{"formula": "monoclinic HfO2", "sg": "P21/c", "case": "pair made of a titanium substitutional on hafnium and the nitrogen interstitial, charge +1, C1 symmetry, local vibrational mode: the only one", "xc": "HSE06 at r2SCAN's lattice", "remark": "its lab check passed, but had no case like this", "mode frequency (harmonic) [cm⁻¹]": 975}
{"formula": "Hf0.5Zr0.5O2:Ga (Pca2₁, 6.25% cation-site substitution, 1.56% of O sites vacant for charge balance)", "case": "Hf15Zr15Ga2O63 SQS (one configuration), (001) film strained biaxially by -3%, collective polarization reversal with role reversal of polar and spacer layers", "xc": "GGA-PBEsol", "remark": "the same calculation in r2SCAN+rVV10 missed its lab check; real films switch at far lower fields", "ideal coercive field from the steepest point of the switching energy profile, forward [MV/cm]": 9.1, "Ec (intrinsic, max. path slope, backward) [MV/cm]": 7.3}
{"formula": "gas-phase ion-pair formation e⁻ + tBuNHNH2 → CH3C(CH2)(CH3)NHNH2⁺ (rearranged) + H⁻ + e⁻", "case": "parent molecule: tert-butylhydrazine", "xc": "PBE0-D3(BJ)//ωB97X-D3(BJ)", "remark": "not checked against measurements", "thermochemical threshold at 0 K [eV]": 8.23}
{"formula": "gas-phase protonolysis TS for BCl3 + H2O2 → BCl2OOH + HCl", "case": "reaction path with spin multiplicity 1", "xc": "ωB97X-D3(BJ)", "r_B–Cl (breaking bond) [angstrom]": 2.18, "Mayer bond order of the breaking B–Cl bond": 0.67, "r_H–O (breaking bond) [angstrom]": 1.29, "Mayer bond order of the breaking H–O bond": 0.34, "r(B–O) for the bond being formed [angstrom]": 1.50, "Mayer's bond order for the nascent boron-oxygen bond": 0.99}
{"formula": "3C-SiC", "case": "potassium substitutional on carbon, q = +3, no scattering by free electrons or holes", "xc": "r2SCAN + T-matrix and Boltzmann transport", "remark": "this method missed its lab check on dopants that give free carriers; the defect's scattering is probably a little low; may not be converged in the phonon mesh; rough, as it's largely extrapolated to long waves", "κph (T = 300 K, n_def = 1 × 10²¹ cm⁻³) [W/m-K]": 72.0}
{"formula": "gaseous GaMe(OEt)⁺", "case": "singlet, cation of: ethoxo(methyl)gallium", "xc": "ωB97X-D3(BJ)", "zero-point vibrational energy [eV]": 2.912}
{"formula": "Br2 adsorbed on clean cubic TaN(100) (distorted)", "case": "coverage 0.65 per nm², reacted: split into 2 × Br (on Ta), 1 Br-Br bond opened", "xc": "r2SCAN+rVV10", "remark": "the thin slab distorts; the surface is metastable, as it has a lower form", "q_Bader(adsorbate), summed over its original atoms [e]": -1.24, "work function shift upon adsorption [eV]": 0.85}
{"formula": "In at the (10-12)[1-210] symmetric tilt grain boundary in hcp Ru", "case": "one solute atom per 0.69 nm²", "xc": "r²SCAN", "remark": "only its sign was checked against measurements", "change in ideal work of separation per segregant atom, Rice-Wang thermodynamic model, segregant remaining at its as-fractured site (negative if embrittling) [eV]": -0.76, "segregation-induced change in ideal work of fracture per unit area, solute staying at its as-cleaved site [J/m2]": -0.18}
{"formula": "cuprite Cu2O", "case": "tin hopping between interstitial positions, path: the lowest for long-range travel, charge +2", "xc": "HSE", "remark": "a rival form or path lies close; not checked against measurements", "minimum eigenvalue of ΔPij = Pij(saddle) − ⟨Pij(ground state)⟩, averaged over orientations, P being the elastic dipole tensor (positive for expansion) [eV]": -9.2, "intermediate principal value of the saddle-point elastic dipole tensor relative to the orientation-averaged ground state (positive = expansive) [eV]": -8.9, "max. principal value of the migration dipole tensor, transition state minus orientational average of the ground state (> 0 for expansion) [eV]": -3.4}
{"formula": "conversion of surface-bound cyclo[C(CH2)CHCHCHCH] to cyclo[C(CH)CHCHCHCH] by O adatoms, with OH* as co-product, on Rh(111)", "xc": "r2SCAN+rVV10//rev-vdW-DF2", "remark": "the same calculation in rev-vdW-DF2 missed its lab check; the slab's lower magnetic state isn't used", "ΔE‡ from the separately adsorbed reactants [eV]": 1.77}
{"formula": "gaseous VI", "case": "name: vanadium monoiodide", "xc": "ωB97M-V//ωB97X-D3(BJ)", "remark": "not a one-electron transition, so may not be a spectrum's first strong band", "ΔE_relax (cation, neutral geometry → cation geometry) [eV]": -0.06}
{"formula": "Ag single atom on pristine 2D hexagonal bilayer SiO2, free-standing", "case": "adsorbed state, 84-atom supercell of the sheet", "xc": "r2SCAN+rVV10", "absolute HOMO level on the vacuum scale, atom side [eV]": -4.59, "E_LUMO − E_vac (atom side) [eV]": -3.37}
{"formula": "Ir3Si", "sg": "I4/mcm", "case": "r²SCAN geometry", "xc": "PBEsol + Boltzmann transport with a constant mean free path", "remark": "not checked against measurements", "three-axis-averaged transverse orbital Δρ/ρ(0) at Bℓ = 100 T nm (ℓ the mean free path) [%]": 2.1, "three-axis-averaged transverse orbital Δρ/ρ(0) at Bℓ = 1000 T nm (ℓ the mean free path) [%]": 51, "orbital Δρ/ρ (B ∥ I, three-axis average, Bℓ = 100 T nm) [%]": 0.81, "orbital Δρ/ρ (B ∥ I, three-axis average, Bℓ = 1000 T nm) [%]": 18}
{"formula": "AlN glass", "case": "one Ne atom, bottleneck of one cell, ring atoms: 4 Al and 4 N, center to nearest atom of unperturbed glass: 1.66 Å, shortest contact: 2.02 Å for Ne–Al", "xc": "r2SCAN on r2SCAN+rVV10 geometries", "remark": "not checked against measurements; a learned potential made the glass; bonds of the glass change", "gas permeation barrier, taken as the maximum insertion energy along the easiest path through the glass with respect to the free gas [eV]": 4.25, "energy barrier for diffusion along the easiest path through the glass (highest point minus lowest-energy site) [eV]": 3.48}
{"formula": "gaseous CoEt(CO)3⁻", "case": "doublet, rearranged, anion of: tricarbonyl(ethyl)cobalt", "xc": "ωB97X-D3(BJ)", "smallest Co–C separation [angstrom]": 1.775}
{"formula": "ordered Ge0.25Si0.75", "sg": "P-4m2", "case": "aluminum interstitial, alloy with ordered site occupancies, growth conditions best suited to forming the defect, μ_Al − μ_Al(elemental) = 0 eV", "xc": "r2SCAN with HSE06 band edges", "remark": "a lower state may be missing; not checked against measurements", "E_form at the VBM (q = +1) [eV]": 2.25, "E_form (EF at midgap) [eV]": 2.71}
{"formula": "short-circuited Ni(110)/Hf0.5Zr0.5O2(001)/Ni(110) capacitor with a polar Pca2_1 film", "case": "tFE = 8 cation layers, ordered alloy, Ni (FCC) strained to match the FE, single domain, abrupt metal/FE interfaces, P = 0 for cubic fluorite", "xc": "r2SCAN+rVV10", "remark": "not checked against measurements", "zero-field OOP polarization of the mid-film geometry (ref. cubic fluorite) [μC/cm²]": 63.4, "electric flux density at the center of the film [μC/cm²]": 65.0, "out-of-plane strain ε33 at the film's midplane (reference: bulk at the same in-plane lattice) [%]": -0.4, "mean out-of-plane polar cation–anion off-centring in the bulk material [angstrom]": 0.29}
{"formula": "Mo", "sg": "Im-3m", "case": "free-standing (111) nanofilm (thickness 0.18 nm), 2-atomic-layer-thick film", "xc": "r²SCAN", "remark": "magnetic here, unlike the bulk, perhaps spuriously", "computed energy gap [eV]": 1.31, "experiment": "undoped Mo (Im-3m): band gap = 0 eV (a metal, no gap)"}
{"formula": "bare W(110)", "case": "reaction Mo(CO)6 → Mo(CO)5* + CO* at a full inhibitor layer of (dimethylamino)trimethylsilane (bound by SiMe3(NMe2) → SiC5H14N* + ½ H2; 2.0 per nm²), less one molecule per cell,, 1.48 nm² cell, gas at 10 Pa", "xc": "transition-state theory on optB88-vdW//r2SCAN+rVV10", "remark": "not checked against measurements; an upper limit; other bonds change too; with estimated vibrations", "log10 of the net rate per site in s⁻¹ at 150 °C, ignoring competing reactions": 4.2, "log10 of the net rate per site in s⁻¹ at 250 °C, ignoring competing reactions": 4.2, "log10 of the net rate per site in s⁻¹ at 350 °C, ignoring competing reactions": 4.1}
{"formula": "amorphous In-Ga-Zn oxide (In:Ga:Zn = 3:2:1)", "case": "metal with the most spin at an O vacancy holding one H (charge 0; with one electron trapped on metals)", "xc": "r²SCAN", "remark": "not checked against measurements; a learned potential made the glass; this method's Ga and In couplings were 30 to 70% too small in two measured radicals; the isotropic part lacks core polarization; such forms are almost never the stable ones; most sites may ionize in a larger cell", "isotropic ¹¹⁵In hyperfine coupling (mean over 4 sites where that is In) [MHz]": 3610, "minimum isotropic ¹¹⁵In hyperfine coupling constant among 4 sites where that atom is In [MHz]": 2167, "A_iso(¹¹⁵In) (max. of 4 sites where that metal is In) [MHz]": 5119, "scatter (1σ) of the isotropic ¹¹⁵In hyperfine coupling (over 4 sites where that is In) [MHz]": 1474}
{"formula": "Hf(NEtMe)4 adsorbed on bare α-quartz SiO2(0001), closed by siloxane bridges", "case": "associative (non-dissociative) adsorption at 0.70 nm⁻²", "xc": "ωB97M-V//r2SCAN+rVV10", "remark": "not checked against measurements", "Ead (negative values indicate attraction to the surface) [eV]": -0.82}
{"formula": "Al_Ni substitutional defect at the Σ11 (113) symmetric [1-10]-tilt grain boundary in fluorite NiSi2", "case": "1 solute atom per 0.72 nm²", "xc": "RPBE", "remark": "not checked against measurements", "change in ideal work of separation per segregant atom, Rice-Wang thermodynamic model, segregant remaining at its as-fractured site (negative if embrittling) [eV]": -1.07}
{"formula": "InAs (F-43m) with Zn on 1.56% of the In sites (2.8×10²⁰ cm⁻³)", "case": "periodic array of neutral dopants, at the undoped r2SCAN+rVV10 lattice, no spin-orbit coupling", "xc": "LAK on r2SCAN geometries", "remark": "not checked against measurements", "distance of the Fermi level below the top of the valence band when as many holes are added to the undoped host's rigid bands [eV]": 0.111, "Fermi-level density of states N(EF) for the same number of holes in rigid host bands [per eV per cm³]": 3.8e+21}
{"formula": "reaction 1/2 [CoCl2]2(g) + SiCl4(g) + 3 H2(g) → CoSi(s) + 6 HCl(g)", "xc": "ωB97M(2) with measured sublimation enthalpies and rev-vdW-DF2's formation energy of the solid", "remark": "the same calculation in ωB97M-V missed its lab check", "ΔH_298K for the reaction [eV]": 1.59}
{"formula": "outdiffusion of boron at the TaSi2(10-12) surface with Si termination", "case": "B coverage 1.0 nm⁻², lowest-energy subsurface site (depth ≤ 2.15 Å) → lowest-energy adsorption site", "xc": "r2SCAN+rVV10 on rescaled rev-vdW-DF2 geometries", "remark": "not checked against measurements", "overall activation energy (no ZPE) [eV]": 1.03}
{"formula": "gas-phase reaction MnCp2 + H2O → MnCp(OH) + CpH", "xc": "transition-state theory on ωB97M-V//PBE0-D3(BJ)", "remark": "not checked against measurements; the saddle lies below the separated products; a ground state's spin is unsure; the barrier from the reactants' complex may be much higher", "log10 of the pseudo-first-order rate constant in s⁻¹ at 100 Pa of co-reactant and 200 °C": -2.2, "log10 of the pseudo-first-order rate constant in s⁻¹ at 100 Pa of co-reactant and 300 °C": -1.4, "log10 of the pseudo-first-order rate constant in s⁻¹ at 100 Pa of co-reactant and 400 °C": -0.8}
{"formula": "gaseous ClCN", "case": "name: cyanogen chloride", "xc": "PBE0-D3(BJ)//ωB97X-D3(BJ)", "vertical IP [eV]": 12.27, "adiabatic ionization energy [eV]": 12.04}
{"formula": "zinc-blende Ge0.5Si0.5", "sg": "F-43m", "case": "gold substitutional on germanium, each chemical potential set to the energy per atom of the pure element", "xc": "HSE", "remark": "not checked against measurements", "E_form (EF at midgap) [eV]": 1.73, "defect charge state q (EF at midgap) [e]": -1, "E_form at the VBM (q = +1) [eV]": 1.64, "E_form at the VBM (q = 0) [eV]": 1.79, "E_form at the VBM (q = -1) [eV]": 2.27, "E_form at the VBM (q = -2) [eV]": 3.21}
{"formula": "β-Si3N4(0001) with 6.0 OH and 6.0 NH per nm²", "case": "recoil ejection of OH from the surface, kick along the outward normal to the group OH as a whole, which has 1 O-Si bond to the surface and whose O is outermost, 1.50 nm² cell at 0 K, one trajectory after a recoil of 7.048 eV", "xc": "r2SCAN molecular dynamics", "highest force resisting detachment of OH from the surface [eV/Å]": 4.15, "OH height relative to its initial position at maximum force [angstrom]": 0.61, "OH desorption angle, measured from the normal as it comes clear [degrees]": 33, "translational kinetic energy of OH parallel to the surface at the moment of escape [eV]": 0.21, "internal kinetic energy of OH at the moment of escape [eV]": 0.00, "slab kinetic energy at the moment of OH escape [eV]": 0.36}
{"formula": "an O vacancy with added H near the interface of amorphous SiO2 on amorphous InGaZnO4 (model 2)", "case": "0.4 Å into the amorphous SiO2 from interface 1", "xc": "HSE", "remark": "one site in one model; the passivant doesn't stay bonded at the defect; its depth differs with its charge", "total spin moment in charge state +3 [μ_B]": 0.00, "d(H–O), shortest bond of the H atom, q = +3 [angstrom]": 0.978, "IAO-based partial atomic charge on H at total charge +3 [e]": 0.37}
{"formula": "the reaction CH2NH* → CH2N* + H* on Al-terminated Al3Ta(110)", "xc": "rev-vdW-DF2", "remark": "not checked against measurements", "reaction energy for separately adsorbed reactants and products [eV]": 0.18}
{"formula": "pristine iridium (111) substrate", "case": "C atom (bonded to H, O and 2 C) of intact adsorbed AlMe2(OiPr), at a coverage of 0.98/nm²", "xc": "r2SCAN ΔSCF on r2SCAN+rVV10 geometries", "remark": "not checked against measurements; partly dissociated, with a bond stretched by over 18%", "core-level C 1s binding-energy shift (relative to C bonded to H, O and 2 C in gaseous AlMe2(OiPr), after adding the adsorbate-free surface's work function) [eV]": -0.71, "initial-state part of the C 1s shift (relative to C bonded to H, O and 2 C in gaseous AlMe2(OiPr), after adding the adsorbate-free surface's work function) [eV]": 1.59, "final-state (screening) part of the C 1s shift (relative to C bonded to H, O and 2 C in gaseous AlMe2(OiPr), after adding the adsorbate-free surface's work function) [eV]": -2.30}